DFT results

Compound	Space group	System	Theory	Phonon thermal conductivity along the a axis [W/mK]	Lattice thermal conductivity κl in the b direction [W/mK]	Lattice thermal conductivity along the c axis [W/mK]	experiment
magnesium oxide	Ibam, orthorhombic	T/K = 300	r2SCAN	24	25	70	MgO (Fm-3m): thermal conductivity = 34.3 W/(m K) (ceramic, 293 K, 3-7% porosity), thermal conductivity = 60 W/(m K) (295 K)